Formula  Symmetry  System  Theory  Remark  Result  experiment
Nb3Si2  P4/mbm  -  r2SCAN+rVV10  -  magnetic moment 0.00 μB/atom  -
Rb₂Au₃Sb  R3m, No. 160  -  DFT (PBE)  -  formation energy -0.34 eV/atom  -
Lu₄Nb₃VO₁₆  C2, No. 5  -  r2SCAN+rVV10  -  bulk modulus 161 GPa  -
chromium oxybromide (CrOBr)  Pmmn, No. 59  -  r2SCAN+rVV10  -  volume 17.3 Å³/atom  volume = 17.40 Å³/atom (diffraction)
Fe₃ZnN  R-3m, No. 166  -  DFT (r2SCAN)  -  density 7.38 g/cm³; energy above competing phases 14 meV/atom; cohesive energy 4.11 eV/atom; states at Fermi level 0.59 per eV per atom  -
Y₅GaGe₂  Cmcm, No. 63  -  DFT (r2SCAN)  -  density 5.34 g/cm³; energy above competing phases -3 meV/atom; cohesive energy 4.72 eV/atom; states at Fermi level 0.43 per eV per atom  -
BaSrTiO₄  I4mm, No. 107  -  DD-r2SCANH with spin-orbit coupling  -  excess of the least direct gap over the band gap by DD-r2SCANH 0.13 eV  -
LaY₂Ge  Cmcm, No. 63  -  DFT (r2SCAN)  -  formation energy -0.56 eV/atom  -
lead(II) fluoride (PbF₂)  P-62c, No. 190  -  DFT (r2SCAN)  -  volume 16.0 Å³/atom  PbF2 (Fm-3m): volume = 17.38 Å³/atom (diffraction)
K₂TlAsS₃  P2₁3, No. 198  gap: HSE06, wavelength: 589, thickness: 500  an independent-particle absorption spectrum (r2SCAN+rVV10, shifted to HSE06's gap)  -  birefringence at 589 nm 0.000  -
CoBe₃Zn₂  R-3m, No. 166  -  DFT (r2SCAN)  -  formation energy -0.09 eV/atom  -
Na₃Sc(BO₃)₂  P-3m1, No. 164  -  DFT (r2SCAN)  -  formation energy -2.65 eV/atom  -
Sr2TaSbO6  P21/c  -  DD-r2SCANH with spin-orbit coupling  -  calculated band gap 2.86 eV  -
CaBeSiO₄  I-4, No. 82  -  hybrid DFT (HSE06)  -  calculated least direct gap 7.54 eV  -
ThTe₄  I4/mmm, No. 139  -  rev-vdW-DF2  -  volume 31.9 Å³/atom  -
NaCaTaSe₂S₂  Pnma, No. 62  -  r2SCAN+rVV10 with independent particles and HSE06's gap, where absorption reaches 1 per μm  by direct transitions alone, 0.11 eV above the indirect gap  photon energy at which absorption reaches 1 per μm 3.27 eV  -
Mg₂Rh₅BeB₂  P4/mbm, No. 127  -  DFT (r2SCAN)  -  volume 12.0 Å³/atom  -
Li₅CdO₃  P2₁/m, No. 11  -  hybrid DFT (HSE06)  -  calculated least direct gap 2.32 eV; density 3.72 g/cm³; energy above competing phases 46 meV/atom  -
ScRh₅Ge₃  P6₃/m, No. 176  -  DFT (r2SCAN)  -  formation energy -0.69 eV/atom  -
SrAu₄Cd₂  I4/mmm, No. 139  -  DFT (PBEsol)  -  mean linear thermal expansion at 300 K in the full quasi-harmonic approximation by PBEsol 22.6 10⁻⁶/K; share of the other modes' expansion at 300 K that stiffening modes cancel, by PBEsol 0.0 %; mismatch with 21 × 10⁻⁶/K of the mean linear thermal expansion at 300 K by PBEsol 2.0 10⁻⁶/K  -
ZrCl4  C2/m  -  r2SCAN+D4  -  formation energy -2.13 eV/atom  ZrCl4 (P2/c): formation enthalpy = -230 kcal/mol (298 K)
KSbBr₄  Pnna, No. 52  -  r2SCAN+rVV10 with independent particles and HSE06's gap  -  absorption coefficient at 589 nm 0.00 per μm  -
La2MgSnO6  P21/c  -  DFT (r2SCAN)  -  volume 13.0 Å³/atom  -
tantalum dioxyfluoride (TaO₂F)  P4/mmm, No. 123  -  hybrid DFT (HSE06)  -  formation energy -3.00 eV/atom  -